Computed values

Crystal	Space group	Case	Theory	Result	experiment
orthorhombic TaNb<sub>7</sub>N<sub>8</sub>	Fmm2	-3% uniaxial strain along [001]	DFT-PBEsol	lattice parameter a 5.929 angstrom; cell length b 11.47 angstrom; c lattice constant 9.854 angstrom; crystal density 9.348 g cm⁻³; average nearest-neighbour interatomic distance 2.188 angstrom; shortest Nb–neighbor distance in the first coordination shell 2.186 angstrom	-
hexagonal La<sub>2</sub>Pb	P6<sub>3</sub>/mmc	-	DFT-PBE	lattice parameter a 5.763 angstrom; c lattice constant 6.953 angstrom; crystal density 8.053 g cm⁻³; average nearest-neighbour interatomic distance 3.377 angstrom	-
orthorhombic K<sub>3</sub>Ni<sub>2</sub>O<sub>4</sub>	Cmcm	-	PBE+U	lattice parameter a 6.133 angstrom; cell length b 9.133 angstrom; c lattice constant 10.74 angstrom	a = 6.04, b = 9.04, c = 10.56 Å (diffraction, on the paper's own axes)
rhombohedral CoPt<sub>2</sub>NiSi<sub>2</sub>	R3m	-	DFT (r2SCAN)	lattice parameter a 4.084 angstrom; c lattice constant 17.75 angstrom; crystal density 10.96 g cm⁻³; average nearest-neighbour interatomic distance 2.317 angstrom; shortest Si–neighbor distance in the first coordination shell 2.235 angstrom; longest Si bond length in the first coordination shell 2.847 angstrom	-
CdI2-type MgI<sub>2</sub>	-	-	r²SCAN+D3(BJ)	lattice parameter a 4.154 angstrom; c lattice constant 6.903 angstrom; crystal density 4.477 g cm⁻³; average nearest-neighbour interatomic distance 2.921 angstrom; shortest Mg–neighbor distance in the first coordination shell 2.921 angstrom; longest Mg bond length in the first coordination shell 2.921 angstrom	a = 4.148, c = 6.894 Å (hexagonal), density 4.43 g/cm³ (298 K)
orthorhombic Ti<sub>2</sub>N<sub>2</sub>S	Cmc2<sub>1</sub>	at 4 GPa	DFT-PBEsol	lattice parameter a 10.92 angstrom; cell length b 5.680 angstrom; c lattice constant 5.159 angstrom; crystal density 3.234 g cm⁻³; average nearest-neighbour interatomic distance 1.953 angstrom; shortest N–neighbor distance in the first coordination shell 1.873 angstrom	-
trigonal HgMg<sub>2</sub>SeTe<sub>2</sub>	P3m1	+2.4% biaxial strain in the (0001) plane	DFT-PBEsol	lattice parameter a 4.581 angstrom; c lattice constant 10.61 angstrom; crystal density 5.023 g cm⁻³; average nearest-neighbour interatomic distance 2.710 angstrom; shortest Hg–neighbor distance in the first coordination shell 2.810 angstrom; longest Hg bond length in the first coordination shell 2.827 angstrom	-
Ca3PCl3	Pm-3m	-	DFT-PBEsol	lattice parameter a 5.626 angstrom; crystal density 2.402 g cm⁻³; average nearest-neighbour interatomic distance 2.813 angstrom	a = 5.683 Å (diffraction)
rhombohedral Ni<sub>4</sub>AgCuSn<sub>2</sub>	R-3m	-	DFT-PBE	lattice parameter a 4.301 angstrom; c lattice constant 21.22 angstrom; crystal density 9.431 g cm⁻³; average nearest-neighbour interatomic distance 2.573 angstrom; shortest Sn–neighbor distance in the first coordination shell 2.576 angstrom; longest Sn bond length in the first coordination shell 3.051 angstrom	-
hexagonal MoP	P6<sub>3</sub>/mmc	+3% uniaxial strain along [1-100]	DFT-PBEsol	lattice parameter a 3.271 angstrom; c lattice constant 12.64 angstrom; crystal density 7.335 g cm⁻³; average nearest-neighbour interatomic distance 2.440 angstrom; shortest P–neighbor distance in the first coordination shell 2.435 angstrom; longest P bond length in the first coordination shell 2.466 angstrom	unstrained MoP (hexagonal, P-6m2): density 7.34 g/cm³ (298 K)
rhombohedral Sm<sub>2</sub>YCdZn<sub>4</sub>	R-3m	-	DFT (LDA)	lattice parameter a 4.854 angstrom; c lattice constant 24.01 angstrom; crystal density 7.762 g cm⁻³; average nearest-neighbour interatomic distance 2.951 angstrom; shortest Y–neighbor distance in the first coordination shell 2.990 angstrom; longest Y bond length in the first coordination shell 3.012 angstrom	-
orthorhombic SnGeSi<sub>2</sub>O<sub>8</sub>	Cmmm	at 10 GPa	DFT-PBEsol	lattice parameter a 6.064 angstrom; cell length b 6.203 angstrom; c lattice constant 5.707 angstrom; crystal density 5.809 g cm⁻³; average nearest-neighbour interatomic distance 1.802 angstrom; shortest O–neighbor distance in the first coordination shell 1.751 angstrom	-
tetragonal Tl<sub>2</sub>CdGeTe<sub>4</sub>	I-42m	-1% uniaxial strain along [001]	DFT-PBEsol	lattice parameter a 8.344 angstrom; c lattice constant 6.906 angstrom; crystal density 7.626 g cm⁻³; average nearest-neighbour interatomic distance 2.858 angstrom; shortest Ge–neighbor distance in the first coordination shell 2.629 angstrom; longest Ge bond length in the first coordination shell 2.629 angstrom	unstrained Tl2CdGeTe4 (I-42m): a = 8.383, c = 7.077 Å (175 K, diffraction)
rhombohedral Mn<sub>2</sub>CoCuSb<sub>2</sub>	R3m	-	DFT-PBE	lattice parameter a 4.206 angstrom; c lattice constant 20.62 angstrom; crystal density 7.503 g cm⁻³; average nearest-neighbour interatomic distance 2.526 angstrom	-
monoclinic Ca<sub>4</sub>GeN<sub>4</sub>	P2<sub>1</sub>/c	+1.5% biaxial strain in the (010) plane	DFT (r2SCAN)	lattice parameter a 9.371 angstrom; cell length b 5.982 angstrom; c lattice constant 11.27 angstrom; crystal density 3.389 g cm⁻³; average nearest-neighbour interatomic distance 2.122 angstrom; shortest N–neighbor distance in the first coordination shell 1.892 angstrom	Ca4GeN4 (P21/c): a = 9.282, b = 6.043, c = 11.161 Å (on the paper's own axes)
cubic OsO<sub>3</sub>	Pm-3m	-	DFT-PBE	lattice parameter a 3.775 angstrom; crystal density 7.355 g cm⁻³; average nearest-neighbour interatomic distance 1.887 angstrom	-
CoNi2Si6	I4/mmm	-	DFT-PBEsol	lattice parameter a 3.785 angstrom; c lattice constant 15.99 angstrom; crystal density 5.000 g cm⁻³; average nearest-neighbour interatomic distance 2.302 angstrom; shortest Co–neighbor distance in the first coordination shell 2.298 angstrom; longest Co bond length in the first coordination shell 2.298 angstrom	-
trigonal MgZn<sub>3</sub>O<sub>4</sub>	P3m1	+0.5% biaxial strain in the (0001) plane	DFT (r2SCAN)	lattice parameter a 3.268 angstrom; c lattice constant 10.31 angstrom; crystal density 4.953 g cm⁻³; average nearest-neighbour interatomic distance 1.977 angstrom; shortest Zn–neighbor distance in the first coordination shell 1.978 angstrom; longest Zn bond length in the first coordination shell 1.992 angstrom	-
trigonal GeSc<sub>4</sub>Te<sub>7</sub>	P-3m1	+1.6% biaxial strain in the (0001) plane	rev-vdW-DF2	lattice parameter a 4.194 angstrom; c lattice constant 23.49 angstrom; crystal density 5.317 g cm⁻³; average nearest-neighbour interatomic distance 2.902 angstrom; shortest Te–neighbor distance in the first coordination shell 2.848 angstrom; longest Te bond length in the first coordination shell 3.070 angstrom	-
TaNbO5	I4mm	-	DFT-PBEsol	lattice parameter a 5.238 angstrom; c lattice constant 9.599 angstrom; crystal density 4.462 g cm⁻³; average nearest-neighbour interatomic distance 1.903 angstrom	-
trigonal Ta<sub>4</sub>WZrC<sub>6</sub>	P3m1	-	DFT-PBE	lattice parameter a 3.177 angstrom; c lattice constant 15.57 angstrom; crystal density 13.06 g cm⁻³; average nearest-neighbour interatomic distance 2.232 angstrom	-
monoclinic HfTi<sub>3</sub>O<sub>8</sub>	C2/m	-	DFT-PBEsol	lattice parameter a 9.270 angstrom; cell length b 6.028 angstrom; c lattice constant 4.654 angstrom; crystal density 5.748 g cm⁻³; average nearest-neighbour interatomic distance 1.958 angstrom; lattice angle β of the conventional cell 90.38 degrees	-
orthorhombic VWC	Pmn2<sub>1</sub>	+1.6% uniaxial strain along [100]	DFT-PBE	lattice parameter a 3.006 angstrom; cell length b 5.147 angstrom; c lattice constant 4.597 angstrom; crystal density 11.52 g cm⁻³; average nearest-neighbour interatomic distance 2.059 angstrom; shortest V–neighbor distance in the first coordination shell 2.027 angstrom	-
trigonal CaZn<sub>2</sub>Sb<sub>2</sub>	P-3m1	at 4 GPa	DFT-PBE	lattice parameter a 4.393 angstrom; c lattice constant 7.247 angstrom; crystal density 5.682 g cm⁻³; average nearest-neighbour interatomic distance 2.762 angstrom; shortest Zn–neighbor distance in the first coordination shell 2.671 angstrom; longest Zn bond length in the first coordination shell 2.753 angstrom	CaZn2Sb2 (P-3m1) at ambient pressure: a = 4.441 Å